DFT results

compound & symmetry & case & measured & functional & remark & result \\
\hline
MgBe$_{7}$ & P$\bar{6}$m2 & - & - & r2SCAN+D4 & doubtful: it includes the strain energy of another functional's geometry & formation energy per atom 0.26 eV per atom \\
Ga$_{2}$AlN$_{3}$ & P$\bar{3}$m1 & - & Ga2AlN3 (alloy, P63mc): band gap = 4.09 eV (film, photoluminescence peak) & PBE+rVV10L & - & theoretical E$_{g}$ 1.49 eV \\
Li2O & Fm-3m & +2.4% biaxial strain in the (111) plane & - & GW (G0W0 from PBEsol) & - & theoretical minimum direct band gap 7.475 eV \\
dihafnium silicide & I4/mcm & - & formation enthalpy = -188.3 kJ/mol & r²SCAN & - & formation energy per atom -0.79 eV per atom \\
gold & - & +3% (110) biaxial strain & - & MACE-MPA-0 (machine-learned potential) & - & E(ε) − E(0) 13.04 meV/atom; average in-plane stress (tensile positive) 4.054 GPa \\
O3-sodium cobalt oxide & - & -0.5% (0001) biaxial strain & - & LDA (VWN) & - & theoretical minimum direct band gap 0.823 eV \\
PbGeO$_{4}$ & I4$_{1}$md & - & - & PET-OMAD-S (machine-learned potential) & - & ω$_{max}$(Γ) of the simulation cell 729.3 cm⁻¹ \\
LiCa & P4/mmm & - & - & GGA-PBEsol & doubtful: the cell and its end members may not have kept one structure & alloy formation energy referenced to the Fm$\bar{3}$m phases of calcium and lithium 13.25 meV/atom \\
zinc-blende InP & F-43m & at 6 GPa & InP (F-43m) at ambient pressure: electron mass = 0.077 m_e (conductivity) & PW91 & - & CBM effective mass 0.08 m_e \\
Mo$_{2}$AsP & P$\bar{6}$m2 & - & - & r²SCAN & - & lowest optical phonon frequency at Γ (imaginary shown as negative) 191.6 cm⁻¹; phonon-limited in-plane resistivity ρ$_{ab}$ at 300 K 15.61 μΩ-cm; phonon-limited electrical resistivity ρ$_{c}$ at 300 K 10.60 μΩ-cm; electron-phonon coupling constant λ 0.285; electron MFP at 300 K 8.942 nm \\
TaRu$_{3}$ & Pm$\bar{3}$m & - & - & PET-OMAD-S (machine-learned potential) & - & bulk modulus K 290 GPa \\
Ti$_{2}$CN & P4/mmm & superlattice period 1 + 1 & - & GFN1-xTB (tight binding) & - & atomic volume 9.5 Å³ per atom \\
RuCu$_{2}$Al & Fm$\bar{3}$m & with the lattice vectors of ZrCu$_{2}$Al & - & LDA+SOC & - & average DOS within approximately ±0.2 eV of the Fermi level 0.717 states/eV per atom; avg. Fermi velocity v$_{F}$ 3.171 10⁵ m/s \\
rubidium sulphide & Fm$\bar{3}$m & with the lattice vectors of Rb$_{2}$Se & - & GLLB-SC & - & theoretical minimum direct band gap 5.545 eV \\
c-boron nitride & - & +1.2% uniaxial strain parallel to [110] & BN (hexagonal layered, P63/mmc): smallest direct gap = 6.36 eV (film, 300 K, photocurrent excitation spectroscopy) & WC & - & theoretical minimum direct band gap 8.609 eV \\
Ruddlesden-Popper barium orthostannate & I4/mmm & at 4.5 GPa & Ba2SnO4 (I4/mmm): density = 6.4 g/cm³ (nanostructure, experimental, nanocrystalline powder, hydrostatic in toluene); Ba2SnO4 (K2MgF4 type, I4/mmm) at ambient pressure: a = 4.14, c = 13.295 Å & GGA-PBEsol & - & unit cell dimension a 4.098 Å; unit cell dimension c 13.03 Å; theoretical density 6.945 g/cc; mean distance to the closest neighbouring atom 2.193 Å; shortest Sn–neighbor distance in the first coordination shell 2.049 Å; largest Sn–ligand distance in the first coordination shell 2.064 Å \\
SnSi$_{5}$ & I$\bar{4}$m2 & - & - & PET-OMAD-S (machine-learned potential) & - & polycrystalline shear modulus in the Voigt-Reuss-Hill approximation 37.82 GPa; Young's modulus E in the Hill approximation 97.39 GPa; single-crystal elastic constant C11 136.4 GPa; single-crystal elastic constant C12 38.08 GPa; single-crystal elastic constant C13 57.01 GPa; single-crystal elastic constant C33 111.2 GPa \\
copper tantalum sulfide & I$\bar{4}$2m & - & - & optB88-vdW & - & CBM effective mass 0.49 m_e \\
MoGeSi & I4mm & - & - & GGA-PBEsol & - & theoretical density 7.755 g/cc; mean distance to the closest neighbouring atom 2.616 Å; unit cell dimension a 3.244 Å; unit cell dimension c 8.006 Å; average of the 10 shortest interatomic distances from the Mo site 2.651 Å \\
iridium & - & - & - & vdW-DF-cx & - & average DOS within approximately ±0.4 eV of the Fermi level 0.941 states/eV per atom \\
Cu$_{4}$BrCl$_{3}$ & P$\bar{4}$3m & - & - & GFN1-xTB (tight binding) & - & atomic volume 21.7 Å³ per atom \\
NiAs-type nickel antimonide & - & at 10 GPa & - & GGA-PBE & doubtful & avg. Fermi velocity v$_{F}$ 6.743 10⁵ m/s \\
LiPGeO4 & I-4 & - & - & GGA-PBEsol & - & CBM effective mass 3.93 m_e \\
AuGaO$_{2}$ & R$\bar{3}$m & - & - & GGA-PBEsol & - & average DOS within approximately ±0.2 eV of the Fermi level 0.085 states/eV per atom; polycrystalline shear modulus in the Voigt-Reuss-Hill approximation 58.08 GPa; Young's modulus E in the Hill approximation 157.0 GPa; single-crystal elastic constant C11 256.4 GPa; single-crystal elastic constant C12 103.4 GPa; single-crystal elastic constant C13 115.0 GPa \\
Si$_{2}$GeSn & P$\bar{4}$m2 & - & - & GGA-PBEsol & - & atomic volume 24.0 Å³ per atom \\
LaRhSi$_{3}$ & I4mm & - & - & GGA-PBE & - & formation energy per atom -0.83 eV per atom \\
Al$_{3}$Ag & P4/mmm & with the lattice vectors of Ru$_{3}$Ag & - & GGA-PBEsol & - & single-crystal elastic constant C13 113.0 GPa; single-crystal elastic constant C33 248.8 GPa; single-crystal elastic constant C44 71.06 GPa; ħω_p (directional average) 9.152 eV; ab-plane unscreened plasma frequency 9.868 eV; c-axis Drude plasma frequency 7.517 eV \\
cubic magnesium silicide & - & - & bulk modulus = 57 GPa & GGA-PBEsol & - & bulk modulus K 57 GPa \\
ZnCu$_{2}$Ge & Fm$\bar{3}$m & - & - & r²SCAN & - & atomic volume 13.4 Å³ per atom \\
CoCuGa2 & Fm-3m & - & - & GGA-PBEsol & without LO-TO splitting & maximum zone-center phonon frequency (no LO-TO splitting) 204 cm⁻¹ \\
zinc telluride & - & -0.5% (111) biaxial strain & unstrained ZnTe (F-43m): band gap = 2.26 eV & RPBE & - & theoretical minimum direct band gap 1.037 eV \\
CdHgTe$_{2}$ & P$\bar{4}$m2 & - & - & PET-OMAD-S (machine-learned potential) & - & polycrystalline shear modulus in the Voigt-Reuss-Hill approximation 11.12 GPa; Young's modulus E in the Hill approximation 30.48 GPa; single-crystal elastic constant C11 58.19 GPa; single-crystal elastic constant C12 24.04 GPa; single-crystal elastic constant C13 35.16 GPa; single-crystal elastic constant C33 46.71 GPa \\